DFT results

## tetragonal PtCoNi2Si2 (space group P4mm, no. 99)
DFT (PBEsol) results
bulk modulus: 229 GPa

## tetragonal Au2AgAl (space group P4/mmm, no. 123)
r2SCAN+D3(BJ) results
remark: doubtful
mean Fermi velocity: 10.20 10⁵ m/s

## monoclinic Ti6Al3C2N (space group Cm, no. 8)
HSE06 hybrid DFT results
remark: without LO-TO splitting
highest zone-center phonon: 707 cm⁻¹

## TiVC (space group P4/nmm), on the lattice of TiVN
PBEsol+DMFT results
largest lasting moment of a d shell in the paramagnet: 0.329 μB
largest instantaneous moment of a d shell: 1.868 μB
mass enhancement of the quasiparticles: 1.333

## tetragonal Ag4IrCu (space group I422, no. 97)
DFT (PBEsol) results
remark: without LO-TO splitting
highest zone-center phonon: 282 cm⁻¹

## rhombohedral Zr2VRe (space group R-3m, no. 166)
WC results
magnetic moment: 0.00 μB per atom

## Si5GeSn4 (space group I-4m2), at 8 GPa
DFT (PBEsol) results
remark: without LO-TO splitting
highest zone-center phonon: 394 cm⁻¹

## orthorhombic Ba2CaAu (space group Amm2, no. 38)
MACE-MPA-0 (machine-learned potential) results
remark: doubtful: it relaxed to a cell whose proportions differ from the given one's by over 8%; without LO-TO splitting
highest zone-center phonon: 141 cm⁻¹

## rhombohedral Sr2CuZn (space group R3m, no. 160), +3.6% uniaxial strain along [11-20], other dimensions held
r2SCAN meta-GGA results
density of states within about 0.2 eV of the Fermi level: 0.682 states/eV per atom
mean Fermi velocity: 5.164 10⁵ m/s
energy relative to the unstrained cell: 5.116 meV/atom
uniaxial stress, positive in tension: 1.364 GPa

## tetragonal rutile vanadium(IV) oxide, +2% uniaxial strain along [110]
BEEF-vdW results
density of states within about 0.2 eV of the Fermi level: 0.545 states/eV per atom
spin polarisation near the Fermi level: 99.19 %
largest spin moment on one atom: 1.103 μB
energy relative to the unstrained cell: 4.730 meV/atom
uniaxial stress, positive in tension: 7.678 GPa

## orthorhombic indium(II) sulfide (space group Pnnm, no. 58), +1% biaxial strain in the (100) plane
r2SCAN meta-GGA results
energy relative to the unstrained cell: 0.941 meV/atom
mean in-plane stress, positive in tension: 0.587 GPa

## tetragonal KLi2VSe4 (space group I-42m, no. 121)
WC results
formation energy: -0.93 eV per atom

## 2H-tungsten(IV) sulfide (space group P6_3/mmc, no. 194), +2.25% uniaxial strain along [11-20]
DD-r2SCANH results
calculated band gap: 1.47 eV
expt.: unstrained WS2 (P63/mmc): band gap = 1.4 eV (indirect, bulk)

## ilmenite-type calcium metastannate
HSE06 hybrid DFT results
calculated smallest direct gap: 5.145 eV

## tetragonal Cu2Sn (space group P4/nmm, no. 129)
PBEsol+SOC results
calculated band gap: 0.00 eV

## orthorhombic VMo (space group Cmmm, no. 65), on the lattice of VAl
DFT-LDA results
density of states within about 0.2 eV of the Fermi level: 0.907 states/eV per atom
mean Fermi velocity: 5.219 10⁵ m/s

## rhombohedral Al7PAs4Sb2 (space group R3m, no. 160)
AM05 results
remark: doubtful: it includes the strain energy of another functional's geometry
formation energy: -0.30 eV per atom

## monoclinic Sn5SiC6 (space group Cm, no. 8)
HSE06 hybrid DFT results
calculated band gap: 0.00 eV

## cubic In3GaP4 (space group P-43m, no. 215)
r2SCAN meta-GGA results
volume: 24.3 Å³ per atom

## CaPtP (space group P63/mmc)
rev-vdW-DF2 results
density of states within about 0.2 eV of the Fermi level: 0.527 states/eV per atom

## In (space group Cmcm)
optB88-vdW results
density of states within about 0.4 eV of the Fermi level: 0.479 states/eV per atom
Drude plasma energy (mean over directions): 9.066 eV
resistivity times mean free path, ρλ (mean over directions): 8.342 10⁻¹⁶ Ω m²
expt.: In (I4/mmm): plasma energy = 10.9 eV (unrestricted Drude plus two-Lorentz fit)

## monoclinic K2NaH2F (space group Cm, no. 8)
DFT (PBEsol) results
hole mass (harmonic mean over directions): 3.695 m_e
shear modulus (Hill average): 14.41 GPa
Young's modulus (Hill average): 35.17 GPa
highest zone-centre vibration of the computed cell: 878.9 cm⁻¹
energy of mixing from K3H2F and Na3H2F in the P-3m1 structure: 30.93 meV/atom
Poisson's ratio (Hill average): 0.220

## orthorhombic MgCd2HgS4 (space group Amm2, no. 38)
r2SCAN meta-GGA results
lowest optical phonon at the zone centre (negative if imaginary): 26.97 cm⁻¹

## Ag2ZnSiS2Te2 (space group C2)
DFT (PBEsol) results
bulk modulus: 56 GPa

## cubic chromium ditelluride (space group Pa-3, no. 205)
r2SCAN meta-GGA results
density of states within about 0.4 eV of the Fermi level: 0.674 states/eV per atom
spin polarisation near the Fermi level: 6.17 %
highest zone-centre vibration of the computed cell: 208.0 cm⁻¹
largest spin moment on one atom: 3.458 μB

## orthorhombic MgP2 (space group Pna2_1, no. 33)
DFT (PBEsol) results
formation energy: -0.36 eV per atom

## trigonal In2AlN3 (space group P3m1, no. 156), -2% biaxial strain in the (0001) plane
r2SCAN meta-GGA results
lattice constant a: 3.313 Å
lattice constant c: 8.480 Å
density: 6.151 g/cm³
mean distance to the nearest neighbour: 2.002 Å
shortest distance from N to its first shell of neighbours: 1.852 Å
longest distance from N to its first shell of neighbours: 2.181 Å

## Ca4AsSe2Cl (space group I4/mmm)
vdW-DF results
formation energy: -2.08 eV per atom

## tetragonal RbNaCa2P2 (space group P4mm, no. 99)
r2SCAN meta-GGA results
volume: 30.8 Å³ per atom

## monoclinic Be2ZnCdS4 (space group Pc, no. 7)
SevenNet-0 (machine-learned potential) results
volume: 18.2 Å³ per atom

## rhombohedral LuIrF6 (space group R-3, no. 148)
BLYP results
shear modulus (Hill average): 21.24 GPa
Young's modulus (Hill average): 50.26 GPa
elastic constant C11: 47.54 GPa
elastic constant C12: 0.74 GPa
elastic constant C13: 25.87 GPa

## monoclinic CaHfGeO5 (space group C2/c, no. 15), +1% biaxial strain in the (001) plane
HSE06+BSE results
refractive index at 589 nm with excitons: 1.975